DFT results

Within HSE06, PdCu7 (space group Fm-3m) is found to have a density of states N(E) averaged over approximately EF ± 0.2 eV of 0.184 states/eV per atom.
Within TM, B4N2PAs (space group R3m) (-1.5% strain along the [0001] axis, no transverse cell relaxation) is found to have a density of states N(E) averaged over approximately EF ± 0.2 eV of 0.026 states/eV per atom.
Within BEEF-vdW, Ag4IrCu (space group I422) (lattice parameters set to Mg4IrCu values) is found to have a density of states N(E) averaged over approximately EF ± 0.2 eV of 0.454 states/eV per atom, a free-carrier plasma energy averaged over all directions of 3.439 eV, a bare in-plane plasma frequency ωp,ab of 3.347 eV, an unscreened plasma frequency along c of 3.615 eV, an orientation-averaged ρλ product of 21.50 10⁻¹⁶ Ω m² and an in-plane ρ0 × λ (⊥ c) of 22.92 10⁻¹⁶ Ω m².
TaNbSi3C5 (space group P3m1) (under an applied pressure of 4.5 GPa) was studied in HISS+SOC (remark: doubtful: the average over energy may be far from the value at the Fermi level itself, and can even change the other way), where its density of states N(E) averaged over approximately EF ± 0.2 eV equals 0.235 states/eV per atom.
Within PBEsol, AlNiCu (space group P4mm) is found to have a density of states N(E) averaged over approximately EF ± 0.2 eV of 0.504 states/eV per atom, an elastic stiffness constant C11 of 159.7 GPa, an elastic stiffness constant C12 of 174.9 GPa, an elastic stiffness constant C13 of 136.9 GPa, an elastic stiffness constant C33 of 215.2 GPa and an elastic stiffness constant C44 of 112.0 GPa.
Within HSE06, Ir3Al5 (space group P2/m) (lattice parameters set to Ag3Al5 values) is found to have a density of states N(E) averaged over approximately EF ± 0.2 eV of 0.420 states/eV per atom.
Within PBEsol+U, BaLaPt2Zn2 (space group P-3m1) (remark: doubtful) is found to have a density of states N(E) averaged over approximately EF ± 0.2 eV of 0.571 states/eV per atom.
Within HISS+SOC, TiTa2Mo5 (space group I4/mmm) (remark: doubtful: the average over energy may be far from the value at the Fermi level itself, and can even change the other way) is found to have a density of states N(E) averaged over approximately EF ± 0.2 eV of 0.677 states/eV per atom.
TaGeSe2 (space group P-6m2) was studied in r²SCAN, where its density of states N(E) averaged over approximately EF ± 0.2 eV equals 0.420 states/eV per atom, its average band velocity magnitude at EF equals 4.625 10⁵ m/s, its free-carrier plasma energy averaged over all directions equals 3.995 eV, its bare in-plane plasma frequency ωp,ab equals 4.593 eV, its unscreened plasma frequency along c equals 2.389 eV and its orientation-averaged ρλ product equals 17.21 10⁻¹⁶ Ω m².
W3Ge (space group Pm-3n) was studied in AM05, where its density of states N(E) averaged over approximately EF ± 0.2 eV equals 0.471 states/eV per atom.
Within r²SCAN, ZnCu4S4Te (space group I-4) is found to have a density of states N(E) averaged over approximately EF ± 0.2 eV of 0.663 states/eV per atom.
Within LDA, NbTi3N4 (space group Pmmm) (lattice parameters set to HfTi3N4 values) is found to have a density of states N(E) averaged over approximately EF ± 0.2 eV of 0.425 states/eV per atom.
GaGeSi6 (space group R3) was studied in vdW-DF, where its density of states N(E) averaged over approximately EF ± 0.2 eV equals 0.189 states/eV per atom.
CaCuAg (space group Imma) was studied in r2SCAN+rVV10, where its density of states N(E) averaged over approximately EF ± 0.2 eV equals 0.554 states/eV per atom.
Within HSEsol, Ti4CO (space group P2/m) is found to have a density of states N(E) averaged over approximately EF ± 0.2 eV of 0.507 states/eV per atom.
Within WC, MoNi2Al (space group P4/mmm) is found to have a density of states N(E) averaged over approximately EF ± 0.2 eV of 0.777 states/eV per atom and an average band velocity magnitude at EF of 3.810 10⁵ m/s.
Within SG4, AgSb3 (space group P4/mmm) (lattice parameters set to AgIn3 values) is found to have a density of states N(E) averaged over approximately EF ± 0.2 eV of 0.523 states/eV per atom and an average band velocity magnitude at EF of 8.743 10⁵ m/s.
TiNb5 (space group C2/m) was studied in r2SCAN-L, where its density of states N(E) averaged over approximately EF ± 0.2 eV equals 1.580 states/eV per atom.
Within PBEsol, Sr2Au2ZnSi5 (space group Amm2) (-1% [100] uniaxial strain) is found to have a density of states N(E) averaged over approximately EF ± 0.2 eV of 0.365 states/eV per atom, an energy difference ΔE with respect to the unstrained lattice of 0.428 meV per atom and a σ_uniaxial (tensile > 0) of -0.727 GPa.
Within SCAN+rVV10, TiMo2Pt (space group P42/mmc) is found to have a density of states N(E) averaged over approximately EF ± 0.2 eV of 1.167 states/eV per atom.
TiPt (space group P21/m) was studied in HSE06, where its density of states N(E) averaged over approximately EF ± 0.2 eV equals 0.629 states/eV per atom and its average band velocity magnitude at EF equals 4.211 10⁵ m/s.
WRu2VC4 (space group Pmm2) was studied in LAK, where its density of states N(E) averaged over approximately EF ± 0.2 eV equals 0.187 states/eV per atom.
CaZrCu2 (space group P4/mmm) was studied in AM05, where its density of states N(E) averaged over approximately EF ± 0.2 eV equals 0.928 states/eV per atom.
TaRhPtPd (space group I-4m2) was studied in HSE06, where its density of states N(E) averaged over approximately EF ± 0.2 eV equals 0.395 states/eV per atom and its average band velocity magnitude at EF equals 5.687 10⁵ m/s.
CaIn3Al (space group I4mm) (under an applied pressure of 2 GPa) was studied in r2SCAN+D3(BJ)+SOC, where its density of states N(E) averaged over approximately EF ± 0.2 eV equals 0.222 states/eV per atom.
Within r2SCAN+SOC, RbNaIn2Si2 (space group P4mm) is found to have a density of states N(E) averaged over approximately EF ± 0.2 eV of 0.158 states/eV per atom.
TiRuCuSn (space group I-4m2) (lattice parameters set to TiRuIrSn values) was studied in LAK, where its density of states N(E) averaged over approximately EF ± 0.2 eV equals 0.928 states/eV per atom and its average band velocity magnitude at EF equals 1.966 10⁵ m/s.
Within MVS, HfV2C (space group Cmmm) is found to have a density of states N(E) averaged over approximately EF ± 0.2 eV of 0.634 states/eV per atom and an average band velocity magnitude at EF of 3.223 10⁵ m/s.
Within optB86b-vdW, Ti2WAl3 (space group Cmmm) (remark: doubtful: the average over energy may be far from the value at the Fermi level itself, and can even change the other way) is found to have a density of states N(E) averaged over approximately EF ± 0.2 eV of 0.665 states/eV per atom.
Hf4NiGa (space group I422) was studied in HSE06 (remark: doubtful: the average over energy may be far from the value at the Fermi level itself, and can even change the other way), where its density of states N(E) averaged over approximately EF ± 0.2 eV equals 0.735 states/eV per atom.
Within WC, La2Fe2O3S2 (space group I4/mmm) is found to have a density of states N(E) averaged over approximately EF ± 0.2 eV of 0.377 states/eV per atom, a spin polarization P close to the Fermi level of -71.61 % and a highest spin magnetic moment among all atomic sites of 3.453 Bohr magnetons. Measurements on it find an ordered moment of 3.3 μB (anti-Sr2MnO2Mn2Sb2 type, tetragonal, for Fe, 1.8 K, neutron powder diffraction).
Within WC, AlB3P2As2 (space group P3m1) is found to have a density of states N(E) averaged over approximately EF ± 0.2 eV of 0.153 states/eV per atom.